Task: estimate the rev-vdW-DF2 result for PtSiCSn (P3m1) (-0.75% biaxial strain in the (0001) plane).
Answer: unit cell dimension a 3.240 angstrom, lattice constant c 14.14 angstrom, mass per unit volume 9.138 g/cm3, ⟨dNN⟩ 2.136 angstrom, minimum first-shell distance around Sn 2.150 angstrom and longest Sn–neighbour distance in the first coordination sphere 2.220 angstrom

Task: estimate the rev-vdW-DF2 result for ordered MoSe0.25Te1.75 (P3m1, #156).
Answer: formation enthalpy -0.30 eV atom⁻¹

Q: What does DFT (r2SCAN) give for TiMoN2 (P-6m2, #187) (ε_biax = -1.5% in the (0001) plane)?
A: The strain perpendicular to the (0001) plane is 1.500 %.

Task: estimate the WC result for C15 ScAl2 (Fd-3m, #227).
Answer: lowest zone-centre optic mode frequency (negative when imaginary) 158.6 1/cm

Task: estimate the DFT (r2SCAN) result for ordered In0.5Ga0.25Al0.25N (Ama2, #40).
Answer: mass per unit volume 6.050 g/cm3, ⟨dNN⟩ 1.956 angstrom, unit cell dimension a 6.692 angstrom, lattice parameter b 6.711 angstrom and lattice constant c 9.346 angstrom

Task: estimate the DFT (PBE) result for Ni6MnO8 (R-3m, #166) (ε_biax = -0.5% in the (0001) plane) (remark: doubtful).
Answer: net spin moment 0.20 μ_B/atom

Task: estimate the DFT (PBE) result for TiO2 (Pca21) (at 8 GPa).
Answer: average volume per atom 9.3 Å3/atom
As measured, TiO2 (P42/mnm) at ambient pressure has a volume of 10.39 Å³/atom (diffraction).

Q: What does PET-OMat-S (machine-learned potential) give for In2AlN3 (Cmc2_1, #36) ((100) in-plane biaxial strain of -2.4%, no out-of-plane cell relaxation)?
A: The total energy per atom referenced to zero strain is 17.28 meV/atom and the average in-plane stress (tensile positive) is -8.633 GPa.